Calculated properties

crystal, symmetry, functional, volume per atom [Å3/atom], lab value
Zr3Mn2Pd, P4/mmm, r²SCAN, 18.8, -
CaMgPt, P-62m, r²SCAN, 21.6, -
MnPd2Zn, Pmmm, r²SCAN, 14.4, -
LiAg3Ru2O6, C2/m, r²SCAN, 12.2, "volume 12.36 Å³/atom (298 K, diffraction)"
Ba4P2Se, I41/amd, r2SCAN+rVV10, 38.6, -
Ca2RhPdSn4, Amm2, r²SCAN, 22.7, -
V5Al3, I4/mmm, r²SCAN, 14.1, -
LaRuGa, Pnma, r²SCAN, 20.6, -
Pr2Cu2O5, Pbam, r²SCAN, 12.2, -
NaCaBiCl6, P-31c, r2SCAN+rVV10, 27.7, -
Ac4O2Se3F2, P-3m1, r²SCAN, 23.3, -
Ba2Ir12Si7, P-6, r²SCAN, 15.7, -
Ag7Au3Sn, P3m1, r²SCAN, 18.8, -
Sr3V(BO3)3, R-3, r2SCAN+U, 11.8, -
LaAg4Ga2, Cmmm, r²SCAN, 20.0, -
CaSbO2I, Cmcm, r²SCAN, 20.6, -
RbTl2CdF5, Immm, r²SCAN, 19.9, -
Sc2RhPdGa4, Amm2, r²SCAN, 16.6, -
LaCe3O4Br4, Amm2, r2SCAN+rVV10, 20.8, -
LiCa2PuO6, P21/c, r²SCAN, 12.6, -
Na3CeU2Se6, C2/m, r2SCAN+rVV10, 26.9, -
Ti2V, P21/m, r²SCAN, 16.4, -
LaYS2, R-3m, r²SCAN, 23.2, -
Tl3VBr6, P21/c, r2SCAN+U+rVV10, 31.8, -